Formula & Space group & Case & Method & Mean atomic volume [Å3/atom] & measured \\
\hline
wurtzite SiGe & P63mc & +1.2% biaxial strain in the (0001) plane & Tersoff (force field) & 21.7 & - \\
WMoN2 & Pmm2 & - & PET-OMAD-S (machine-learned potential) & 10.0 & - \\
M'-yttrium tantalate & - & biaxial ε_∥ = -1.5%, (001) plane & GGA-PBE & 12.3 & unstrained YTaO4 (P2/c): volume = 12.25 Å³/atom (diffraction) \\
Cd₂Ti & P6₃/mmc & - & GGA-PBE & 20.6 & - \\
CaLiNiP2 & I-4m2 & - & BLYP & 15.8 & - \\
CdPb₃Te₄ & P4/mmm & - & MACE-MPA-0 (machine-learned potential) & 33.9 & - \\
cotunnite-type stannous chloride & Pnma & biaxial ε_∥ = +1.5%, (100) plane & vdW-DF & 29.6 & unstrained SnCl2 (Pnma): volume = 26.49 Å³/atom (diffraction) \\
Hf₂Dy₂O₇ & Fd-3m & uniaxial strain ε = +1% along [110] & PET-OMat-S (machine-learned potential) & 13.2 & - \\